{"formula": "ordered TiI1.5Cl1.5", "sg": "P-62m", "xc": "r²SCAN+U", "volume per atom [Å3/atom]": 36.3}
{"formula": "CsF6TiV", "sg": "F-43m", "xc": "r2SCAN", "volume per atom [Å3/atom]": 15.6}
{"formula": "CoLiO4V", "sg": "Imma", "xc": "r²SCAN+U+rVV10", "volume per atom [Å3/atom]": 9.9}
{"formula": "AgNbSe2", "sg": "P63mc", "xc": "r2SCAN", "volume per atom [Å3/atom]": 20.8}
{"formula": "FeMnSe4Tl3", "sg": "C2", "xc": "r2SCAN", "volume per atom [Å3/atom]": 28.4}
{"formula": "C15 Fe2Lu", "xc": "r2SCAN", "volume per atom [Å3/atom]": 15.6}
{"formula": "ClNdTe", "sg": "P4/nmm", "xc": "PBE", "volume per atom [Å3/atom]": 27.6}
{"formula": "CsHoTe3Zn", "sg": "Cmcm", "xc": "PBE", "volume per atom [Å3/atom]": 37.4, "measured": "volume = 35.31 Å³/atom (153 K, diffraction)"}
{"formula": "Fe3LiO8V2", "sg": "C2/m", "xc": "r²SCAN+U", "volume per atom [Å3/atom]": 10.3}
{"formula": "Cu3ScS3", "sg": "R-3", "xc": "r2SCAN", "volume per atom [Å3/atom]": 16.2}
{"formula": "AgBaMg2", "sg": "Cmcm", "xc": "PBE", "volume per atom [Å3/atom]": 29.6}
{"formula": "Be3GaHf2", "sg": "R-3m", "case": "ISPIN = 1", "xc": "r2SCAN", "volume per atom [Å3/atom]": 13.7}